Crystal; Symmetry; Case; Functional; Remark; Result; experiment
AlGa2As3; P21; -; GGA-PBEsol; -; "computed largest spacing between adjacent energy levels near the Fermi level 0.837 eV; computed E_LUMO − E_HOMO 0.837 eV"; -
beta-silicon nitride; -; -; r²SCAN+D4; -; "computed largest spacing between adjacent energy levels near the Fermi level 4.971 eV; computed E_LUMO − E_HOMO 4.971 eV"; Si3N4 (amorphous): band gap = 5.0 eV (298 K)
SnGe3Si2N8; Pm; neutral vacant Ge site (Va_Ge) (site 1 of 3), supercell size: 28 atoms; GGA-PBE; -; "computed largest spacing between adjacent energy levels near the Fermi level 1.029 eV; computed E_LUMO − E_HOMO 0.036 eV"; -
ordered Si0.5Ge0.5; Cm; As-for-Ge substitution (As_Ge) (site 3 of 5), 10% As-doped; GFN1-xTB (tight binding); -; "computed largest spacing between adjacent energy levels near the Fermi level 0.410 eV; computed E_LUMO − E_HOMO 0.000 eV"; Si0.5Ge0.5 (alloy, amorphous): optical gap = 1.43 eV (film, hydrogenated a-Si,Ge:H, about 50 at.% Ge, magnetron sputtered, Tauc plot)
rhombohedral BiFeO3; R3c; -; WC; -; "computed largest spacing between adjacent energy levels near the Fermi level 1.132 eV; computed E_LUMO − E_HOMO 1.132 eV"; -
Na3Cl2I; P-3m1; -; SCAN; -; "computed largest spacing between adjacent energy levels near the Fermi level 3.573 eV; computed E_LUMO − E_HOMO 3.573 eV"; -
WMoSe2S2; P3m1; Bi substituting for Se (next to 3 W), 1 in 8; HSE; -; "computed largest spacing between adjacent energy levels near the Fermi level 0.625 eV; computed E_LUMO − E_HOMO 0.000 eV"; WMoSe2S2 (alloy, P63/mmc): optical gap = 1.74 eV (nanostructure, UV-Vis absorbance)
silicon dioxide (SiO2); Pna21; neutral interstitial O (O_i), supercell size: 24 atoms; HSE06@PBE; -; "computed largest spacing between adjacent energy levels near the Fermi level 6.761 eV; computed E_LUMO − E_HOMO 6.761 eV"; undoped SiO2 (hexagonal, P3121): band gap = 8.9 eV (direct)
ordered AlSe0.5S0.5; P-6m2; neutral vacant Al site (Va_Al) (next to 1 Al and 3 S), biaxially strained by +1.5% in the (0001) plane (ordered-cell indices), supercell of 32 atoms; SCAN; doubtful; computed largest spacing between adjacent energy levels near the Fermi level 1.113 eV; -
SnGe2SiO8; C2; Sb-for-Ge substitution (Sb_Ge), 1 in every 4 substituted; PBE0@PBE; -; "computed largest spacing between adjacent energy levels near the Fermi level 2.345 eV; computed E_LUMO − E_HOMO 1.991 eV; total magnetic moment per cell 1 μB; maximum local spin moment 0.183 μB"; -
ZnAl2Se4; I-4; -; HSE06@PBE; -; "computed largest spacing between adjacent energy levels near the Fermi level 3.028 eV; computed E_LUMO − E_HOMO 3.028 eV"; band gap = 3.52 eV (13 K, optical energy gap)
stannite InZn2CuSe4; -; -; GGA-PBE; -; "computed largest spacing between adjacent energy levels near the Fermi level 0.503 eV; computed E_LUMO − E_HOMO 0.503 eV"; -
ordered Sn0.2Si0.8C; I-4m2; In-for-Sn substitution (In_Sn), 1 in every 5 substituted; PBE+D3; -; "computed largest spacing between adjacent energy levels near the Fermi level 0.979 eV; computed E_LUMO − E_HOMO 0.000 eV"; -
Sc2MgGeO6; P21/c; N-for-O substitution (N_O) (site 1 of 3), 1 in every 24 substituted; HSE; doubtful; computed largest spacing between adjacent energy levels near the Fermi level 2.974 eV; -
scheelite SrWO4; I41/a; Ta substituting for W, 1 in 4; r²SCAN; -; "computed largest spacing between adjacent energy levels near the Fermi level 4.534 eV; computed E_LUMO − E_HOMO 0.000 eV"; -
ordered Al0.75In0.25Sb; P-43m; Ge-for-Sb substitution (Ge_Sb), 6.25% Ge-doped; r²SCAN; -; "computed largest spacing between adjacent energy levels near the Fermi level 1.144 eV; computed E_LUMO − E_HOMO 0.000 eV"; -